Computed values

crystal	space group	functional	remark	result	observed
H2 Mg7 O16 Si4	C2	BEEF-vdW	in the model cell's axes, which needn't be the real crystal's	elastic constant C11 234 GPa; elastic constant C12 57.4 GPa; elastic constant C13 78.1 GPa; elastic constant C33 258 GPa; elastic constant C44 80.4 GPa; elastic constant C66 75.0 GPa	-
Bi1 Cu1 O1 Se1	P4/nmm	AM05	-	longitudinal velocity of sound 3.80 km/s; transverse sound velocity 1.96 km/s; θD 252 K	longitudinal speed of sound = 3290 m/s, or 3.29 km/s, transverse speed of sound = 1.9 km/s (polycrystal, 295 K, ultrasonic pulse-echo), Debye temperature = 243 K (from elastic constants)
Ba2 In1 Se5 Sm1	Cmc21	revPBE	-	enthalpy of formation -1.60 eV per atom	-
Ti2SnC MAX phase	P63/mmc	RPBE	-	enthalpy of formation -0.68 eV per atom	-
diamond-cubic Ge	Fd-3m	GGA-PBEsol	-	ωTO(Γ) 285 1/cm; LO(Γ) frequency 285 1/cm	zone-centre TO phonon = 302 cm⁻¹ (Raman scattering), zone-centre LO phonon = 301 cm⁻¹ (diamond, 298 K)
chalcopyrite CuInSe2	I-42d	PBE0	-	elastic constant C33 79.3 GPa; elastic constant C44 34.0 GPa; elastic constant C66 33.1 GPa	-
P-phase NaNbO3	-	r²SCAN	-	E_coh 5.94 eV per atom	-
hexagonal VB2	-	GGA-PBE	-	elastic constant C33 485 GPa; elastic constant C44 224 GPa; elastic constant C66 281 GPa	-
beta-GaS	P63/mmc	revPBE	it relaxed far from the starting structure	calculated band gap Eg 2.17 eV	band gap = 2.53 eV (beta polytype, hexagonal, 300 K, photomodulated reflectance)
Ag1 Se2 Tl1	P-31m	B3LYP	-	enthalpy of formation -0.07 eV per atom	-
double perovskite Cs2NaFeCl6	Fm-3m	GGA-PBE	-	average volume per atom 29.1 Å³ per atom	volume = 27.64 Å³/atom (300 K, diffraction)
B4 Tb1	P4/mbm	rVV10	-	elastic constant C33 425 GPa; elastic constant C44 112 GPa; elastic constant C66 132 GPa	-
C1 Cr2 Ga1	P63/mmc	BLYP	in its own antiferromagnetic order	total magnetic moment per atom 0.00 Bohr magnetons per atom	-
TiBr4	Pa-3	RPBE	it relaxed far from the starting structure	average volume per atom 61.5 Å³ per atom	volume = 35.67 Å³/atom (diffraction)
Ba3ZnSb2O9	P63/mmc	revPBE+D3	-	calculated smallest valence-to-conduction band separation at the same k-point 2.27 eV	-
alpha-Ca	-	HSEsol	-	unit-cell parameter a 5.542 Å	a = 5.582 Å (α cF4)